Simulation summary

With LDA, we obtain for the (11-20) surface of AlB2-type CrB2 [P6/mmm] (4.4 Å film) a density of states within about 0.2 eV of the Fermi level of 0.604 states/eV per atom, a spin polarisation near the Fermi level of 10.31 % and a largest spin moment on one atom of 0.267 μB.
With r2SCAN, we obtain for a (110)-oriented film of ScPtAgZn (thickness ≈ 9 Å, Cd substituted for the outermost Ag) (remark: doubtful) a density of states within about 0.2 eV of the Fermi level of 0.581 states/eV per atom.
Calculations on Cs2TlTiCl6 [Fm-3m] with r²SCAN-L yield a largest spin moment on one atom of 0.879 μB.
With HISS, we obtain for the (100) facet of SrCd$_2$Ge$_2$ [I4/mmm] (8.9 Å thick film) (remark: doubtful: it includes the strain energy of another functional's geometry) a surface energy of 0.71 J/m².
Calculations on Sb-site Mo ($\mathrm{Mo_{Sb}}$) in Hf$_4$C$_2$SbTe [P-6m2] (1 in every 4 substituted) with PBEsol yield a substitution energy of 2.74 eV.
Calculations on a sheet of Au2BrI with HSE06 (remark: doubtful) yield an ionization potential of 5.48 eV.
With PBEsol, we obtain for MnFeB$_2$ [Amm2] a volume of 7.9 Å³ per atom.
With HSE06, we obtain for CaNi$_4$Si$_2$ [P4$_2$/mnm] a calculated band gap of 0.00 eV.
With MACE-MPA-0 (machine-learned potential), we obtain for N-site Se ($\mathrm{Se_{N}}$) in Zr$_2$InN MAX phase (1 in every 8 substituted) a substitution energy of 3.07 eV.
With HSE06, we obtain for the (11-20) facet of KBiSeTe [R3m] (6.6 Å thick film) an ionization potential of 4.78 eV.
Calculations on the (110) facet of InBN$_2$ [I-42d] (7.9 Å thick film) with MGGAC yield an electron affinity of 3.88 eV.
With r2SCAN, we obtain for a neutral W-on-Mo antisite ($\mathrm{W_{Mo}}$) in WMoSiGe$_3$ [Amm2] (36 atoms per supercell) a mean outward shift of the defect site's first shell of neighbours of 0.002 Å and a largest shift of a host atom of 0.005 Å.
Calculations on FeCu$_3$Sb$_4$Te$_4$ [Pm] with PBEsol (remark: not the ground state) yield a bulk modulus of 52 GPa.
Calculations on S-site Cl ($\mathrm{Cl_{S}}$) (site 2 of 2) in Ca$_2$Y$_3$S$_6$ [C2/m] (1 in every 18 substituted) with r2SCAN yield a substitution energy of 0.88 eV.
With LDA, we obtain for neutral interstitial O ($\mathrm{O_{i}}$) in InGaSSe [C2/m] (24-atom cell, chemical potentials of the pure elements) (remark: doubtful: it includes the strain energy of another functional's geometry) a defect formation energy of -1.79 eV.
Calculations on the (100) facet of PbTe$_3$ [P4/nmm] (11.2 Å thick film) with r²SCAN+rVV10 yield a density of states within about 0.2 eV of the Fermi level of 0.301 states/eV per atom.
Calculations on the (001) facet of Ta$_2$Mo$_2$C$_3$ [C2/m] (5.2 Å thick film) with r²SCAN+SOC yield a density of states within about 0.2 eV of the Fermi level of 0.489 states/eV per atom.
Calculations on the (100) facet of RbNa$_2$NiO$_2$ [I4/mmm] (9.3 Å thick film) with HSE06 yield a net moment of 0.17 μB per atom.
With r2SCAN, we obtain for Ba2CaCdTi2Se8 [Pm, no. 6] (remark: doubtful) a mean electron mass of 1.84 electron masses.
Calculations on the (010) facet of CsAsH$_2$ [Cm] (8.9 Å thick film) with WC yield an ionization potential of 3.06 eV.
Calculations on Ag-site Hf ($\mathrm{Hf_{Ag}}$) in chalcopyrite AgGaTe$_2$ (1 in every 8 substituted) with PBEsol (remark: doubtful) yield a net spin moment of the cell of 1.014 μB and a largest spin moment on one atom of 0.328 μB.
With MACE-MPA-0 (machine-learned potential), we obtain for RhPt$_2$Cu$_8$ [C2/m] a lowest optical phonon at the zone centre (negative if imaginary) of 85.21 cm⁻¹.
With r2SCAN, we obtain for the (100) surface of Pt4Cu5Al [P-1] (8.4 Å film) a density of states within about 0.2 eV of the Fermi level of 0.364 states/eV per atom.
With SevenNet-0+D3(BJ) (machine-learned potential), we obtain for CuAsF$_5$ [C2/c] (remark: not the ground state) an energy of formation of -1.76 eV per atom.
With PBEsol, we obtain for YSeF [P6$_3$/mmc] a volume of 20.9 Å³ per atom. When YSeF (Pnma) is measured, the volume is 21.28 Å³/atom (diffraction).
Calculations on Zr3N [R-3c] with PBEsol yield an energy of formation of -1.02 eV per atom.
Calculations on the (100) surface of SnSi3 [Pmmn] (12.1 Å film, hydrogen-capped) with MS-B86bl yield an ionization potential of 4.75 eV.
Calculations on the (100) facet of NaLiTe [P4/nmm] (13.4 Å thick film) with PBEsol yield an ionization potential of 4.57 eV.
With r²SCAN+D3(BJ), we obtain for a sheet of WSTe [R3m] (2 layers) (remark: doubtful) a mean electron mass of 0.44 electron masses.
Calculations on the (010) facet of Y$_2$FeNiGe$_4$ [Amm2] (6.1 Å thick film) with HSE06 yield a calculated band gap of 0.00 eV.
With HSE06, we obtain for Re substituting for Cu in triclinic CuWO4 [P-1] (1 in 4) (remark: not the ground state; doubtful: differences from other cells or methods may come from unequal k-meshes, smearings or other settings) a largest spin moment on one atom of 1.679 μB.
With PBEsol, we obtain for Co$_8$Fe$_4$SiGe$_3$ [Pm-3m] a net moment of 1.25 μB per atom.